Calculated properties

r2SCAN predicts that ScCo₄P₂ (P4₂/mnm) has a ρ of 6.84 g/cm³, an E_hull (compound itself excluded from the hull) of 48 meV atom⁻¹, an E_coh of 4.95 eV atom⁻¹ and a DOS at the Fermi level of 0.43 per eV per atom. r2SCAN predicts that Sc₂ZrCl₄ (C2/m) has a ρ of 3.09 g/cm³, an E_hull (compound itself excluded from the hull) of 6 meV atom⁻¹ and an E_coh of 4.60 eV atom⁻¹. r²SCAN+rVV10 gives LiCaCo(OH)₆ (R3) a net spin moment of 0.00 μB per atom. HSE06 gives ZnIn2Te4 (I-4) a calculated lowest direct bandgap of 1.73 eV. As measured, it has a smallest direct gap of 1.87 eV (reflectivity). HSE06 predicts that beryllium fluoride (I4₁32) has a calculated lowest direct bandgap of 9.94 eV. r²SCAN+U gives CoTiO3 (R-3) a maximum spin polarization of the current over all directions of 0.0 %, a max. AM spin splitting of 0.00 eV and an average altermagnetic spin splitting of 0.000 eV. PBE gives Zr2V3Co (P63/mmc) a volume per atom of 15.9 A^3/atom. r²SCAN+rVV10 predicts that CsAgHg₂I₆ (P1) (treated as non-magnetic) has a calculated lowest direct bandgap of 1.93 eV. r2SCAN gives SrPt₂Cu₃ (P6/mmm) a calculated band gap of 0.00 eV. r²SCAN+rVV10 gives thallium antimony telluride (P1̄) a ρ of 7.14 g/cm³. Experiment gives TlSbTe2 (R-3m) a density of 7.34 g/cm³ (X-ray density). r²SCAN+rVV10 gives HfNCl (R-3m) a bulk modulus of 59 GPa. HSE06 gives Ni7In2Si8O26 (P1) a highest magnetic moment on any atom of 1.72 Bohr magnetons, a magnetisation μ0M of 0.16 T and an energy gain of the FM state over the most stable alternative spin configuration of 0.0 meV per magnetic atom. r²SCAN+rVV10 predicts that NaBiO₂ (Pm) has a volume per atom of 15.0 A^3/atom. In experiments on NaBiO2 (C2/c), the volume is 15.60 Å³/atom (diffraction). r2SCAN gives Li₄Ga₃H₁₂(BH₄) (P1) a ρ of 1.72 g/cm³ and an E_coh of 2.63 eV atom⁻¹. r2SCAN gives Mo₅O₂F₁₃ (Cmmm) a volume per atom of 16.4 A^3/atom. r2SCAN predicts that CsCaCuC4 (I-4m2) has a net spin moment of 0.00 μB per atom.